Within r2SCAN meta-GGA, Al4P3As (R3m, rhombohedral) (under 8 GPa) is found to have a volume change of -7.527 %. CsScGeBr3Cl3 (P1, triclinic) (constrained to the RbScGeBr3Cl3 lattice) was studied in GGA-PBEsol, where its lowest q = 0 optical phonon frequency ν_opt (minus sign if imaginary) equals 19.90 cm-1, its average high-frequency dielectric constant equals 3.672 and its long-wavelength index of refraction (isotropic average) equals 1.916. SrAl2Te4 (Cccm, orthorhombic) was studied in GGA-PBEsol, where its mean atomic volume equals 32.1 Å³ per atom. Experimentally, unstrained SiO2 (C2221) has a volume of 15.08 Å³/atom (diffraction). orthorhombic tridymite (silicon(IV) oxide) (C2221, orthorhombic) ((001) biaxial strain, ε = +0.5%) was studied in non-SCC DFTB (tight binding), where its mean atomic volume equals 14.0 Å³ per atom. Nb3Zn2In (P4/mmm, tetragonal) was studied in r2SCAN meta-GGA, where its mean atomic volume equals 17.0 Å³ per atom. Sr3ZrAl2O9 (P-3m1, trigonal) was studied in HSE06 hybrid DFT, where its calculated bandgap equals 0.00 eV. Within PET-OMat-S+D3(BJ) (machine-learned potential), Li2YInSeS3 (Pm, monoclinic) is found to have a lowest q = 0 optical phonon frequency ν_opt (minus sign if imaginary) of 62.96 cm-1. Within GGA-PBEsol, CsNaGe2F6 (Pm, monoclinic) is found to have a conduction-band effective mass of 1.03 m₀. BaMgCu (P4/nmm) was studied in DFT-LDA, where its electronic density of states near the Fermi level (within about 0.2 eV) equals 0.769 states/eV per atom. Si4GeSn3 (Pmm2, orthorhombic) ((010) biaxial strain, ε = +1.6%) was studied in MACE-MPA-0 (machine-learned potential), where its lowest q = 0 optical phonon frequency ν_opt (minus sign if imaginary) equals 63.80 cm-1. Within rigid-ion Morse (force field), Ba3Sc4O9 (R-3m) is found to have a mean atomic volume of 14.6 Å³ per atom. Mg3La (Fm-3m) was studied in r2SCAN meta-GGA, where its electron-phonon coupling strength λ equals 0.285 and its average distance an electron travels between collisions at 300 K equals 9.091 nm. Zr2GaC (R-3m, rhombohedral) was studied in vdW-DF3-opt1, where its electronic density of states near the Fermi level (within about 0.2 eV) equals 0.357 states/eV per atom and its mean magnitude of the group velocity on the Fermi surface equals 4.997 10⁵ m/s. Within PET-OMat-S (machine-learned potential), SrCa3Mg6Ga2 (R3m, rhombohedral) is found to have a lowest q = 0 optical phonon frequency ν_opt (minus sign if imaginary) of 52.45 cm-1. MgHg4S4Se (R3m) (-0.8% biaxial strain in the (0001) plane) was studied in HISS, where its calculated minimum direct energy gap equals 1.206 eV, its strain energy equals 1.098 meV/atom and its average of the two in-plane principal stresses (tension taken as positive) equals -0.859 GPa. Within SCAN, TaPt (Cmcm, orthorhombic) (remark: doubtful: it includes the strain energy of another functional's geometry) is found to have a relative total energy (P4/mmm phase taken as zero) of 96.83 meV/atom.